Computed values

crystal, symmetry, case, functional, remark, calculated energy band gap [eV], experimental value
tetragonal Ga₂GeTe, #122, start: r²SCAN, GW (G0W0 from r2SCAN), -, 1.06, -
triclinic BiMnO(AsO₄), #2, -, r2SCAN+U, -, 2.73, -
trigonal CaBe₂As₂, #164, -, DD-r2SCANH with spin-orbit coupling, -, 1.35, -
monoclinic Cd₅SeS₄, #4, -, G0W0 with spin-orbit coupling, -, 2.25, -
rhombohedral Mg₃WO₆, #148, -, HSE06, -, 4.84, -
hexagonal Ba₂Zn₂Sb₂O, #194, -, r2SCAN, -, 0.86, -
tetragonal Cu₂GaAlTe₄, #82, -, HSE06, -, 1.63, "Cu2GaAlTe4 (alloy, I-42d): band gap = 1.42 eV (nanostructure)"
trigonal Cu₂InAlO₄, #164, -, HSE06, -, 2.12, -
rhombohedral KPd₂O₃, #166, -, HSE06, -, 1.96, -
monoclinic Cd(C₆H₆PO₂)Cl·H₂O, #15, -, DD-r2SCANH with spin-orbit coupling, -, 6.23, -
CdGa4As4S, R3m, -, TASK, -, 1.48, -
As4O5Cl2, P21/c, -, an optimally tuned hybrid with spin-orbit coupling, -, 5.85, -
rhombohedral Zn₃Al₂Te₆, #146, -, HSEsol, -, 2.48, -
hexagonal LaHTe, #187, -, r2SCAN, -, 2.12, -
orthorhombic Mg₂InN, #63, -, r2SCAN, -, 0.00, -
cubic CaO (calcium oxide), #221, -, HSE06, -, 4.48, "CaO (Fm-3m): band gap = 6.9 eV (direct, optical)"
tetragonal CaBeSe₂, #122, -, HSE06, -, 3.28, -
tetragonal MgIn₂SnN₄, #121, -, HSE06, -, 1.31, -
tetragonal CuBS₂, #122, -, HSE06, -, 2.74, "band gap = 3.61 eV (powder, UV-Vis diffuse reflectance)"
vanadium dioxide(B), #12, -, r2SCAN, -, 0.00, "band gap = 0.6 eV (give or take 0.1, in a phase that strain holds, at an unstated temperature, by infrared spectroscopy and ellipsometry, on a twinned crystal)"
triclinic Tm₅Y₁₁O₂₄, #1, -, DD-r2SCANH, 4f levels left out, 6.85, -
orthorhombic Cd₃Zn₂TeSe₄, #44, -, HSE06, -, 1.27, -
orthorhombic BaTi₂O₅ (barium dititanate), #62, -, DD-RSH-CAM with spin-orbit coupling, -, 6.02, "BaTi2O5 (C2): band gap = 3.4 eV (single crystal, optical absorption edge)"
CsTaB2O6, Pmn21, -, HSE06, -, 4.97, -
monoclinic HgCdO₂, #12, -, r2SCAN+rVV10, -, 1.03, -
ScRhGa3, Pm-3m, -, r2SCAN, -, 0.00, -
orthorhombic PbY₂Te₄, #62, -, HSE06, -, 1.88, -
trigonal SrZrTeO₆, #149, -, DD-RSH-CAM with spin-orbit coupling, -, 6.48, -
spinel cadmium aluminate, #227, -, HSE06, -, 4.48, -
orthorhombic AgInSeS, #24, -, TASK, -, 1.39, -
trigonal In₂Se₃ (indium(III) selenide), #164, -, HSE06, -, 0.62, In2Se3 (α): band gap = 1.2 eV
orthorhombic BaAg₂Te₂, #62, -, HSE06, -, 1.45, -